{"compound": "IrAg₂NiAl₄", "space_group": "No. 25", "method": "DFT-PBE", "density of states within about 0.2 eV of the Fermi level [states/eV per atom]": 0.320}
{"compound": "PbSrTi₂O₆", "space_group": "No. 123", "system": "+1.5% shear strain between [110] and [001]", "method": "DFT-PBE", "remark": "doubtful", "mean distance to the nearest neighbour [Å]": 2.129, "longest distance from Pb to its first shell of neighbours [Å]": 2.847}
{"compound": "WTiS₂Se₂", "space_group": "No. 156", "method": "rev-vdW-DF2", "density of states within about 0.2 eV of the Fermi level [states/eV per atom]": 0.274, "shear modulus (Hill average) [GPa]": 28.13, "Young's modulus (Hill average) [GPa]": 70.81, "elastic constant C11 [GPa]": 166.8, "elastic constant C12 [GPa]": 51.26, "elastic constant C13 [GPa]": 10.93}
{"compound": "Sc₂O₃", "space_group": "No. 167", "system": "on the lattice of Y2O3", "method": "DFT-PBE", "calculated smallest direct gap [eV]": 3.605, "measured": "unstrained Sc2O3 (Ia-3): band gap = 6.3 eV"}
{"compound": "Sc₂InGaAl₂N₆", "space_group": "No. 5", "system": "at 16 GPa", "method": "vdW-DF", "calculated band gap [eV]": 1.92}
{"compound": "NaZnF3", "space_group": "Pnma", "method": "DFT-PBEsol", "volume [Å³/atom]": 11.7, "measured": "volume = 11.72 Å³/atom (293 K, diffraction)"}
{"compound": "In₃BAs₄", "space_group": "No. 6", "system": "+4.5% uniaxial strain along [010]", "method": "DFT (LDA)", "energy relative to the unstrained cell [meV/atom]": 10.74, "uniaxial stress, positive in tension [GPa]": 3.139}
{"compound": "LiInTe₂", "space_group": "No. 140", "method": "DFT (r2SCAN)", "volume [Å³/atom]": 29.9}
{"compound": "TiW", "space_group": "Cmmm", "system": "+3.6% uniaxial strain along [001]", "method": "DFT (LDA)", "volume [Å³/atom]": 15.4}
{"compound": "In₃GaAs₃P", "space_group": "No. 38", "method": "r²SCAN+D3(BJ)-ATM", "transverse speed of sound in a polycrystal [km/s]": 2.514, "elastic Debye temperature [K]": 281.4}
{"compound": "Ga3P2As", "space_group": "P3m1", "system": "on the lattice of In3P2As", "method": "MACE-MPA-0 (machine-learned potential)", "elastic constant C44 [GPa]": 25.62, "Poisson's ratio (Hill average)": -0.021, "longitudinal speed of sound in a polycrystal [km/s]": 3.934, "transverse speed of sound in a polycrystal [km/s]": 2.809, "elastic Debye temperature [K]": 299.5}
{"compound": "Ba₂SnTiO₆", "space_group": "No. 123", "system": "-0.8% biaxial strain in the (001) plane", "method": "DFT-PBE", "volume [Å³/atom]": 13.8}
{"compound": "NaLiTaNbO₆", "space_group": "No. 146", "system": "+1.5% biaxial strain in the (0001) plane, other dimensions held", "method": "DFT-PBE", "mean electron mass [m_e]": 1.18}
{"compound": "Na₂CdSe₂O₆", "space_group": "No. 166", "method": "DFT (LDA)", "mean electron mass [m_e]": 0.64}
{"compound": "SiO2", "space_group": "P6222", "system": "-1% biaxial strain in the (10-10) plane", "method": "rVV10", "calculated smallest direct gap [eV]": 5.538, "measured": "unstrained SiO2 (P42/mnm): optical gap = 8.75 eV (single crystal, 290 K, optical absorption threshold)"}
{"compound": "CoFe", "space_group": "No. 166", "method": "PET-OMat-S (machine-learned potential)", "volume [Å³/atom]": 11.3, "measured": "CoFe (Pm-3m): volume = 11.66 Å³/atom (diffraction)"}